Simulation summary

Within GLLB-SC, orthorhombic ordered GaSe$_{0.5}$S$_{0.5}$(100) (space group #31) (7.5 Å thin film) is found to have a calculated band gap of 2.6 eV.

Within PBEsol, monoclinic Fe$_{3}$CoPdNi(010) (space group #8) (7.2 Å thin film) is found to have a work function of 4.7 eV.

Within PBE, rutile MgF$_{2}$ (space group #136) (+1.5% biaxial strain in the (001) plane) is found to have a calculated widest gap near the Fermi level of 6.743 eV and a calculated gap between filled and empty levels of 6.743 eV. Measurements on unstrained MgF2 (P42/mnm) find a band gap of 12.0 eV.

Within PBEsol, triclinic ordered Ga$_{0.4}$Al$_{0.6}$As (space group #1) is found to have a lattice constant a of 4.023 Å, a lattice constant b of 4.023 Å and a lattice constant c of 16.57 Å.

Within PET-OMat-S (machine-learned potential), monoclinic Cd$_{3}$Zn$_{3}$Se$_{3}$TeS$_{2}$ (space group #8) is found to have a shear modulus (Hill average) of 20.32 GPa, a Young's modulus (Hill average) of 53.57 GPa, a highest zone-centre vibration of the computed cell of 252.0 cm⁻¹ and an energy of mixing from CdZnSeTe and CdZnSeS in the R3m structure of -1.086 meV/atom.

Within PBEsol, $\mathrm{Zn_{Se}}^{0}$ in cubic ZnSe (periodic cell with 32 atoms) is found to have a net spin moment of the cell of 2 μB and a largest spin moment on one atom of 0.247 μB.

α-Zr(11-20) (4.8 Å thin film) was studied in MEAM (force field), where its surface energy equals 2.5 J/m². In experiments on Zr (α (hcp), P63/mmc), the mean surface energy is 1.9 J/m².

Within MACE-MPA-0 (machine-learned potential), monoclinic ZrGe$_{2}$Si$_{3}$N$_{8}$ (space group #6) is found to have a transverse speed of sound in a polycrystal of 3.112 km/s and an elastic Debye temperature of 452.9 K.

Within r2SCAN, Si substituting for Ga in AlGaN2 (space group P3m1) (1 in 9) is found to have a lattice constant a of 3.145 Å, a lattice constant c of 5.097 Å, a mean distance from the doped site to its 4 nearest neighbours of 1.773 Å and a change in volume per atom of -0.025 %.

ZrSi2 (space group Fddd) was studied in PET-OMAD-S (machine-learned potential), where its energy of formation equals -0.7 eV per atom. As measured, ZrSi2 (C49, Cmcm) has a formation enthalpy of -159 kJ/mol (298 K).

monoclinic ordered Mg$_{0.25}$Cd$_{0.25}$Zn$_{0.5}$S (space group #8) was studied in HSE06, where its calculated smallest direct gap equals 3.148 eV.

Within PBEsol, a 2D sheet of ordered PbSnSe$_{0.5}$S$_{1.5}$ (remark: doubtful) is found to have an ionization potential of 4.0 eV.

Within LAK, trigonal ordered GaTe$_{0.5}$Se$_{0.5}$ (space group #164) is found to have a calculated band gap of 0.9 eV. Experiment gives GaTe0.5Se0.5 (alloy, monoclinic, C2/m) a band gap of 1.8 eV (nanostructure, photoluminescence).

tetragonal Ti$_{2}$Ag(001) (space group #139) (11.9 Å thin film) was studied in LDA, where its surface energy equals 3.1 J/m².

Within MACE-MPA-0 (machine-learned potential), orthorhombic HfZrTiN$_{3}$(010) (space group #44) (6.7 Å thin film) is found to have a surface energy of 1.4 J/m².

Within PET-OMat-S (machine-learned potential), trigonal ordered Hg$_{0.5}$Zn$_{0.5}$Se(11-20) (space group #156) (6.3 Å thin film) is found to have a surface energy of 0.2 J/m².